Simulation summary

With AM05, we obtain for MnCo4Al5 intermetallic [P4/mmm, #123] a density of states within about 0.2 eV of the Fermi level of 0.479 states/eV per atom, a spin polarisation near the Fermi level of -17.54 % and a largest spin moment on one atom of 1.902 μB.

With HISS, we obtain for GaSeTe [P1, #1] (remark: doubtful) a mean electron effective mass of 0.36 electron masses.

With WC, we obtain for the mercury telluride HgTe [P6_3/mmc, #194] (remark: doubtful) a mean Fermi velocity of 3.300 10⁵ m/s.

Calculations on orthorhombic CsPbBr3 [Pnma] (-1.5% biaxial strain in the (010) plane) with WC yield a hole mass (harmonic mean over directions) of 1.457 m_e. As measured, unstrained CsPbBr3 (Pnma) has a hole mass of 0.24 m_e (single crystal, angle-resolved photoelectron spectroscopy).

With EAM (force field), we obtain for Ti2WMoCo8 intermetallic [P3m1, #156] a volume of 13.0 Å³ per atom.

With AM05, we obtain for ZnGa3 intermetallic [P4/mmm, #123] (uniaxial strain ∥ [110]: +0.5%) a density of states within about 0.2 eV of the Fermi level of 0.397 states/eV per atom and a mean Fermi velocity of 11.84 10⁵ m/s.

With r²SCAN, we obtain for Ti3ZrBi2P2 [P3m1] a density of 7.574 g/cm³, a mean distance to the nearest neighbour of 2.588 Å, a lattice constant a of 3.725 Å, a lattice constant c of 13.04 Å and a mean distance from the Ti site to its 3 nearest neighbours of 2.464 Å.

With PBEsol, we obtain for Mn5Fe3 intermetallic [Cmmm, #65] (remark: doubtful) a lowest optical phonon at the zone centre (negative if imaginary) of 169.9 cm⁻¹.

With HISS, we obtain for MnFe8Pd2Ni intermetallic [Pmm2, #25] (uniaxial strain ∥ [001]: +1.2%) a density of states within about 0.4 eV of the Fermi level of 0.271 states/eV per atom, a spin polarisation near the Fermi level of -40.25 % and a largest spin moment on one atom of 3.819 μB.

With r²SCAN, we obtain for HfGeW2Si2 [Amm2, #38] a lattice constant a of 3.560 Å, a lattice constant b of 4.227 Å, a lattice constant c of 12.32 Å, a density of 12.09 g/cm³ and a mean distance to the nearest neighbour of 2.602 Å.

Calculations on Cr2TaMoC4 [Pmm2] (-0.75% uniaxial strain along [010]) with MS2 yield a density of states within about 0.2 eV of the Fermi level of 0.479 states/eV per atom.

Calculations on the strontium titanium iridium oxide Sr2TiIrO6 [C2/m, #12] with BEEF-vdW (remark: doubtful: it includes the strain energy of another functional's geometry) yield a formation energy of -2.44 eV per atom.